DFT results

formula	space group	case	theory	remark	theoretical band gap [eV]	measured
boron nitride	-	2D sheet	HSE06	-	5.6	-
scandium trichloride	-	2D sheet	HSE06	-	5.5	-
In2GaAlO6	Cm	under uniaxial strain of -3% in the [010] direction, other dimensions fixed	HSE06@PBE	-	3.1	-
NiZnGa4	C2/m	(001) plane strained biaxially by -1.5%	PBE	-	0.0	-
tungsten monocarbide	P6_3mc	-	rSCAN	-	0.0	WC (P-6m2): band gap 0 eV (a metal, no gap)
SnHgSeTe	-	2D sheet, isotropic in-plane strain of +2.25%	WC	-	0.3	-
CoAg	Amm2	-	PBEsol	-	0.0	-
L12 Fe3Pt	Pm-3m	+2% uniaxial strain along [001], other dimensions held	PBEsol	-	0.0	-
Ba2TiSnO6	Fm-3m	using the Ba2ZrSnO6 cell parameters	HSE06	-	3.7	-
Hf2ZrC3	Fmmm	-	PBEsol	-	0.0	-
Co3Mn2S2	R-3m	(0001) plane strained biaxially by -1.5%	PBEsol	-	0.0	-
Ba2ZnS3	Pnma	(001) plane strained biaxially by -0.5%	PBE	-	2.0	unstrained Ba2ZnS3 (Pnma): band gap 3.18 eV (powder, optical absorption spectrum)
ordered MoS1.25Se0.75	Pm	Pm ordered phase, 50% dissimilar pairs	GW (G0W0 from PBEsol)	-	1.0	-
Sr2CaTeO6	C2/m	-	PBE0@PBE	-	6.0	Sr2CaTeO6 (monoclinic double perovskite, P21/c): band gap 3.75 eV (ceramic, UV-vis diffuse reflectance)
Na3CaBiSe4	P-43m	-	PBE	-	1.9	-
GaAlBN3	Amm2	-	PBEsol	-	2.0	-
cubic La2O3	Ia-3	-	r2SCAN	-	3.9	La2O3 (C-form, Ia-3): optical gap 5.6 eV (film, onset of strong absorption, UV absorption edge)
sodium tetrachlorobismuthate	-	2D sheet, isotropic in-plane strain of +2%	LDA	-	2.6	-
CdZnGe4O10	Amm2	biaxially strained by -2.4% in the (001) plane, cell otherwise fixed	PBEsol	-	1.3	-
TiTa7Al2C6	P3m1	-1.5% biaxial strain in the (0001) plane, other dimensions held	PBEsol	-	0.0	-
CaInNH2	P-6m2	P = 3 GPa	LDA	-	0.4	-
MnPO3	C2/m	-	HSE06	-	4.5	-
ordered In0.5Al0.5N	P3m1	P = 1.5 GPa	r2SCAN	-	1.4	In0.5Al0.5N (alloy, wurtzite, P63mc): optical gap 2.56 eV (film, sputtered on sapphire, degenerate n-type 10^20-10^21 cm-3, Burstein-Moss shifted)
Pb2Ir2O5	P4/mmm	-	PBEsol	-	0.0	-
CdAlInTe4	I-4	P = 3 GPa	r2SCAN	-	1.3	-
Hf2ZrTiS8	P-42m	-	LDA (VWN)	-	0.5	-
mercury gallium sulfide	Fmm2	-	HSE06@PBE	-	2.4	HgGa2S4 (I-4): band gap 2.84 eV (300 K, same data interpreted as direct gap, unpolarized, optical measurements)
lithium aluminium oxide	P6_3/mmc	using the LiGaO2 cell parameters	r2SCAN	-	4.1	-
In2Ga3AlP6	P3m1	-	r2SCANh	-	1.9	-
cotunnite-type zirconium(IV) oxide	-	-	HSEsol	-	4.4	ZrO2 (phase not stated): band gap 5.8 eV
ordered NiGe0.5Si0.5	Pmc2_1	-1.2% axial strain in the [100] direction	r2SCAN	-	0.0	-
Ca4Sc2Mn2O11	P4/mmm	-	r2SCAN	not the ground state	1.0	-